Calculated properties

When a P atom occupying an O lattice site (PO) (2-fold site) in weberite calcium pyroantimonate (1 in 28) is calculated with SCAN+rVV10, the net spin moment of the cell is 1 μB and the largest spin moment on one atom is 0.353 μB. We ran BLYP on V5RuFe4 [P4/mmm] and found that its density of states within about 0.2 eV of the Fermi level is 1.230 states/eV per atom, its spin polarisation near the Fermi level is 48.33 % and its largest spin moment on one atom is 1.155 μB. We ran PBEsol+DMFT on Co4NiCu2 [R3m] and found that its largest lasting moment of a d shell in the paramagnet is 0.981 μB and its largest instantaneous moment of a d shell is 1.658 μB. Experimentally, Y2O3 (Ia-3) has a volume of 14.91 Å³/atom (diffraction). We ran PET-MAD-S 1.6 (machine-learned potential) on Y2O3 [C2/m] and found that its volume is 13.6 Å³ per atom. We ran BEEF-vdW on the neutral Mg vacancy (VMg) in MgPd2Ga [P4/mmm, #123] (32-atom cell) and found that its density of states within about 0.4 eV of the Fermi level is 0.380 states/eV per atom. We ran PET-MAD-S 1.6 (machine-learned potential) on Ca2Ag7AuP4 [Pm, #6] and found that its shear modulus (Hill average) is 26.84 GPa, its Young's modulus (Hill average) is 72.31 GPa, its highest zone-centre vibration of the computed cell is 299.3 cm⁻¹, its Poisson's ratio (Hill average) is 0.347, its longitudinal speed of sound in a polycrystal is 3.961 km/s and its transverse speed of sound in a polycrystal is 1.918 km/s. When the BaPt4Si4(100) surface [I4/m, #87] (8.4 Å film) is calculated with BLYP, the work function is 3.51 eV. We ran r²SCAN on the VPd5(100) surface [Cmmm, #65] (5.8 Å film) and found that its density of states within about 0.2 eV of the Fermi level is 0.876 states/eV per atom and its largest spin moment on one atom is 1.956 μB. We ran MACE-MPA-0 (machine-learned potential) on an Al atom occupying a Sn lattice site (AlSn) in SrLa2SnO6 [P2_1/c, #14] (1 in 4) and found that its substitution energy is -2.27 eV. When Na3Ba3SbBi2 [P31m, #157] is calculated with r²SCAN, the lattice constant a is 8.631 Å and the lattice constant c is 5.118 Å. We ran GGA-PBEsol on Mg2Zr2Zn [I4/mmm] (remark: without LO-TO splitting) and found that its highest zone-center phonon is 259 cm⁻¹. We ran GGA-PBEsol on a Hf atom occupying a Cr lattice site (HfCr) in L12 CrPt3 [Pm-3m, #221] (1 in 8) and found that its lattice constant a is 3.880 Å, its mean distance from the doped site to its 12 nearest neighbours is 2.769 Å and its change in volume per atom is 1.435 %. When the neutral Bi vacancy (VBi) in tetragonal bismuthyl bromide (24-atom cell, from the pure elements) is calculated with rev-vdW-DF2, the formation energy is 6.77 eV. We ran optB86b-vdW on the neutral In vacancy (VIn) (site 4 of 5) in In5Ga2As2Sb5 [R3m, #160] (42-atom cell, from the pure elements) (remark: doubtful: it includes the strain energy of another functional's geometry) and found that its formation energy is 1.57 eV. When a neutral Se vacancy (site 2 of 2) in Sc4GeTeSe2 [P2/m] (32-atom cell) is calculated with optB88-vdW, the density of states within about 0.4 eV of the Fermi level is 0.500 states/eV per atom. We ran HSE06 on MoPt3Ni3 [P6_3/m, #176] and found that its calculated band gap is 0.00 eV. When a Fe atom occupying an Ir lattice site (FeIr) in SrIr2Zn [R-3m, #166] (1 in 16) is calculated with r²SCAN (remark: doubtful), the substitution energy is 0.30 eV. When a P atom occupying a Te lattice site (PTe) in PtSeTe [P2_1/m, #11] (12.5% P) is calculated with GGA-PBEsol, the lattice constant a is 4.987 Å, the lattice constant b is 3.885 Å, the lattice constant c is 6.711 Å, the mean distance from the doped site to its 3 nearest neighbours is 2.418 Å and the change in volume per atom is -1.948 %. When the YZrZn2(110) surface [P4/mmm, #123] (4.8 Å film) is calculated with HSE06, the density of states within about 0.2 eV of the Fermi level is 0.953 states/eV per atom. When Pd3Cd [Pm-3m, #221] is calculated with mBEEF, the density of states within about 0.4 eV of the Fermi level is 0.833 states/eV per atom. We ran GGA-PBEsol on the (001) facet of Rh (metallic rhodium) [Fm-3m, #225] (9.4 Å film) and found that its density of states within about 0.2 eV of the Fermi level is 1.523 states/eV per atom. As measured, undoped CdTiO3 (Pnma) has a band gap of 2.8 eV (powder, diffuse reflectance). We ran PBEsol0 on In substituting for Ti in CdTiO3 [Pmc21] (1 in 8) and found that its calculated widest gap near the Fermi level is 3.588 eV, its calculated gap between filled and empty levels is 0.932 eV, its net spin moment of the cell is 1 μB and its largest spin moment on one atom is 0.431 μB. We ran r²SCAN on ScZr4N5 [I4/m, #87] and found that its density of states within about 0.2 eV of the Fermi level is 0.273 states/eV per atom. When the Au2CuSn3(100) surface [C2/m, #12] (13.0 Å film) is calculated with r²SCAN, the mean distance to the nearest neighbour is 2.696 Å, the distance between the film's outermost nuclei is 11.77 Å and the shortest distance between two atoms is 2.589 Å. We ran GGA-PBEsol on the neutral Se vacancy (VSe) (next to 1 Sb and 2 Ti) in a sheet of TiSbSe4 (36-atom cell) and found that its work function is 5.39 eV. When a neutral Y vacancy (next to 4 Se and 2 Te) in Y2TeSe [P4mm] (32-atom cell) is calculated with r2SCAN+SOC, the density of states within about 0.4 eV of the Fermi level is 0.475 states/eV per atom. We ran r²SCAN on the neutral Hf vacancy (VHf) (site 2 of 4) in a sheet of Hf4S7Se (36-atom cell) (remark: doubtful) and found that its work function is 6.62 eV. When the W2Mo3(110) surface [I4/mmm, #139] (4.4 Å film) is calculated with HSE06, the calculated band gap is 0.00 eV. We ran PET-OMat-S (machine-learned potential) on neutral antisite Ca on the Zn sublattice (CaZn) in BaCa2ZnSe4 [Cmcm, #63] (32-atom cell, from the pure elements) and found that its formation energy is -1.33 eV. We ran MACE-MPA-0+D3(BJ) (machine-learned potential) on Ta substituting for Pd in L12 Pd3Sn [Pm-3m] (1 in 24) and found that its substitution energy is 0.83 eV. We ran GGA-PBEsol on a Cu atom occupying a Mg lattice site (CuMg) (4-fold site) in Mg2SiO4 (dimagnesium silicate) [Cmc2_1, #36] (1 in 20) and found that its net spin moment of the cell is 1 μB and its largest spin moment on one atom is 0.589 μB. When neutral antisite Hf on the Te sublattice (HfTe) in Hf2NbTe2 [I4/mmm, #139] (25-atom cell) is calculated with rev-vdW-DF2, the density of states within about 0.4 eV of the Fermi level is 0.588 states/eV per atom.